First-principles data

r2SCAN+rVV10 shifted to the HSE06 gap gives C$_{18}$H$_{12}$N$_{2}$O$_{4}$ [P$\bar{1}$] a RI (long-wavelength limit) of 1.76, an ε$_{inf}$ of 3.08, a n(589 nm) of 1.80, a double refraction at long wavelengths of 0.330, a refractive-index anisotropy at 589 nm of 0.375 and a V-number of 23. r2SCAN shifted to the HSE06 gap predicts that YbBi2O4I [P4/mmm] has a RI (long-wavelength limit) of 2.29, an ε$_{inf}$ of 5.26, a n(589 nm) of 2.39, a double refraction at long wavelengths of 0.067, a refractive-index anisotropy at 589 nm of 0.083 and a photon energy at which the direct absorption coefficient reaches 1 μm⁻¹ of 3.27 eV. r2SCAN+U shifted to the HSE06 gap gives Bi25FeO40 [P23] a RI (long-wavelength limit) of 2.33, an ε$_{inf}$ of 5.44, a n(589 nm) of 2.44, a photon energy at which the direct absorption coefficient reaches 1 μm⁻¹ of 2.73 eV, a computed blueshift of the absorption onset from the bandgap of 0.50 eV and a photon energy at which the direct absorption coefficient reaches 10 μm⁻¹ of 4.27 eV. r2SCAN+rVV10 shifted to the HSE06 gap gives TlPmMgBr6 [P-31c] a RI (long-wavelength limit) of 1.90, an ε$_{inf}$ of 3.60, a n(589 nm) of 1.95, a double refraction at long wavelengths of 0.016, a refractive-index anisotropy at 589 nm of 0.016 and a V-number of 23. r2SCAN shifted to the HSE06 gap gives GdScO$_{3}$ [P6$_{3}$/mmc] a RI (long-wavelength limit) of 1.96, an ε$_{inf}$ of 3.83, a n(589 nm) of 1.99, a double refraction at long wavelengths of 0.002, a refractive-index anisotropy at 589 nm of 0.000 and a V-number of 42. When GdScO3 (Pnma) is measured, the refractive index is 2.17 (film, ellipsometry at 400 nm). r2SCAN+rVV10 shifted to the HSE06 gap predicts that Cs$_{2}$CuNbSe$_{4}$ [Fddd] has a RI (long-wavelength limit) of 2.27, an ε$_{inf}$ of 5.17, a n(589 nm) of 2.47, a double refraction at long wavelengths of 0.208, a refractive-index anisotropy at 589 nm of 0.286 and a photon energy at which the direct absorption coefficient reaches 1 μm⁻¹ of 2.91 eV. r2SCAN+U shifted to the HSE06 gap predicts that Mn$_{3}$Cr$_{3}$Te$_{2}$O$_{16}$ [P1] has a RI (long-wavelength limit) of 2.29, an ε$_{inf}$ of 5.25, a n(589 nm) of 2.58, a double refraction at long wavelengths of 0.158, a refractive-index anisotropy at 589 nm of 0.316 and a photon energy at which the direct absorption coefficient reaches 1 μm⁻¹ of 1.68 eV. r2SCAN+rVV10 shifted to the HSE06 gap gives ScPuI6 [C2/m] a RI (long-wavelength limit) of 2.07, an ε$_{inf}$ of 4.30, a n(589 nm) of 2.19, a double refraction at long wavelengths of 0.164, a refractive-index anisotropy at 589 nm of 0.249 and a photon energy at which the direct absorption coefficient reaches 1 μm⁻¹ of 2.75 eV. r2SCAN shifted to the HSE06 gap gives LaCm$_{3}$(PO$_{4}$)$_{4}$ [Cm] a RI (long-wavelength limit) of 1.74, an ε$_{inf}$ of 3.04, a n(589 nm) of 1.76, a double refraction at long wavelengths of 0.069, a refractive-index anisotropy at 589 nm of 0.071 and a V-number of 75. r2SCAN+rVV10 shifted to the HSE06 gap gives MgGaAlSe$_{4}$ [I$\bar{4}$] a RI (long-wavelength limit) of 2.36, an ε$_{inf}$ of 5.57, a n(589 nm) of 2.49, a double refraction at long wavelengths of 0.018, a refractive-index anisotropy at 589 nm of 0.029 and a V-number of 14. r2SCAN+rVV10 shifted to the HSE06 gap gives C9H15NO3 [P21] a RI (long-wavelength limit) of 1.58, an ε$_{inf}$ of 2.49, a n(589 nm) of 1.59, a double refraction at long wavelengths of 0.073, a refractive-index anisotropy at 589 nm of 0.080 and a V-number of 63. r2SCAN shifted to the HSE06 gap gives CsBa$_{2}$IO$_{6}$ [R$\bar{3}$] a RI (long-wavelength limit) of 1.81, an ε$_{inf}$ of 3.28, a n(589 nm) of 1.84, a double refraction at long wavelengths of 0.007, a refractive-index anisotropy at 589 nm of 0.008 and a V-number of 45.